DFT results

YGaGeO5 (Pbam) by DFT-HSE06 => theoretical VBM–CBM gap 5.26 eV
aluminum-doped 4H-SiC with a doping concentration of 10^20 cm⁻³, grown at 2175 °C and anion share 1 by VASP (PBEsol with hybrid band edges) (remark: in holes, at the solubility limit) => log₁₀ of the upper limit on doping in cm⁻³ 17.98
SrGa2B2O7 (Cmcm) by r2SCAN (on a learned potential's structures, which DFT didn't relax again where its forces were small, with any size correction from that potential's own relaxations) => activation barrier for interstitial hydrogen migration in three dimensions 0.44 eV
Gd2CI2 (P-3m1) by r2SCAN+rVV10 => average volume per atom 27.7 A^3/atom
Tl7Sm6GaSe14 (R-3) by r2SCAN+rVV10 (remark: 4f moments left out) => magnetic moment per atom 0.00 Bohr magnetons per atom
TiSiSe (P4/nmm) by r2SCAN+rVV10 => magnetic moment per atom 0.00 Bohr magnetons per atom
ThRuSi2 (Cmcm) by DFT-r2SCAN => magnetic moment per atom 0.00 Bohr magnetons per atom
Cs2Pt3CdTl4 (P6/mmm) by DFT-r2SCAN => average volume per atom 39.4 A^3/atom
LiBaPt2Al2 (P-3m1), (0001) surface plane by r2SCAN+rVV10 => E_surf 0.97 J m⁻²
pre-perovskite PTO (I4/m), (210) surface plane by r2SCAN+rVV10 => E_surf 0.66 J m⁻²
3R-Lu2CCl2 by r2SCAN+rVV10 => density ρ 7.18 g/cm³, decomposition energy (negative if stable) -51 meV atom⁻¹, atomization energy per atom 5.78 eV per atom
ZrGa2 (I4/mmm) by DFT-r2SCAN => density ρ 7.11 g/cm³, atomization energy per atom 4.35 eV per atom, total density of states (TDOS) at E_F 0.30 per eV per atom
zirconium monobromide (R-3m) by r2SCAN+rVV10 => average volume per atom 25.1 A^3/atom; vs experiment: volume 24.86 Å³/atom (diffraction)
PbI2 (P-3m1) by HSE06+D3 => theoretical smallest direct band-gap energy E_g,dir 2.80 eV, density ρ 6.35 g/cm³, decomposition energy (negative if stable) -673 meV atom⁻¹; vs experiment: band gap 2.32 eV (298 K, direct), density 6.16 g/cm³ (2H)
TlBO2 (Cmc21) by DFT-HSE06 => theoretical smallest direct band-gap energy E_g,dir 3.97 eV
Bi in Si(001) under +2.5% strain exposed to Br at Δμ_Br = −0.45 eV by DFT-r2SCAN => surface free energy 0.754 J m⁻², chemical potential for surface clearing -1.11 eV, phase-boundary distance 0.63 eV, energy of the segregated relative to the unsegregated state -1.94 eV
BaSrSb (I4/mmm), (001) surface plane by RPBE (remark: on (001), nearest to Ba and Sb) => RPBE energy barrier for dissociative chemisorption of NH3(g) 0.84 eV, RPBE activation energy for NH3* dissociation 1.27 eV, E_TS for NH3 dissociation in RPBE 0.84 eV, RPBE dissociative adsorption energy of NH3 (adjacent fragments) 0.62 eV
Rh2Ga9 (Pc) by DFT-r2SCAN => enthalpy of formation -0.34 eV per atom
AlAs grown in a hydrogen ambient (10^−1 bar, 900 °C, anion share 0.7) with Be at a doping level of 10^20 cm⁻³ and given a post-growth anneal at 400 °C by VASP (PBEsol) (remark: in holes, at the solubility limit) => log₁₀ of the upper limit on doping in cm⁻³ 20.24
orthorhombic perovskite sodium tantalate (Pnma) by DD-r2SCANH with spin-orbit coupling => theoretical VBM–CBM gap 4.85 eV; vs experiment: band gap 4.0 eV (perovskite, powder, diffuse reflectance)
hexagonal antiperovskite LiBa3N, (20-21) surface plane by DFT-PBE => E_surf 0.30 J m⁻²
10^19.23 cm⁻³ Ga-doped silicon grown at a temperature of 1200 °C by VASP (PBEsol with hybrid band edges) => log10 of the free hole concentration p in cm⁻³ 19.23, acceptor level E_A 0.0431 eV, base-10 logarithm of the equilibrium solubility in cm⁻³ 20.04, dopant supersaturation -0.400 eV
Sr2ZrO4 (Cmce), (001) surface plane by r2SCAN+rVV10 => E_surf 1.16 J m⁻²
titanium trisulfide (P21/m) by r2SCAN+rVV10 => magnetic moment per atom 0.00 Bohr magnetons per atom
LiBiZrF8 (I-4) by DFT-r2SCAN => average volume per atom 13.3 A^3/atom
Ge, doped with 10^19.92 cm⁻³ Ga and 10^20 cm⁻³ Sn, grown at 900 °C by HSE (25% exact exchange in Si, 33% in Ge) => acceptor level E_A 0.00983 eV
SrPd3 (Pm-3m), (100) surface plane by DFT-PBE => E_surf 0.60 J m⁻²
NaMg5O5F (P4/mmm) by DFT-r2SCAN => stabilisation energy of the self-trapped hole relative to the delocalised hole 0.77 eV, ε_STH − ε_VBM 2.28 eV
K2Au2ZrTe4 (C2/m) by DFT-HSE06 => theoretical VBM–CBM gap 0.00 eV
Al2O3: α-Al2O3 with 1 Hf added, and 1 Al and 2 O removed, in charge state +1, structure dbd3cf by our DFT code (PBEsol) => energy relative to the starting structure -0.21 eV
B2 rhodium aluminide (Pm-3m), (110) surface plane by DFT-r2SCAN => E_vac − E_F 4.93 eV
CsY2Pb2 (I4/mmm) by DFT-PBE => average volume per atom 41.0 A^3/atom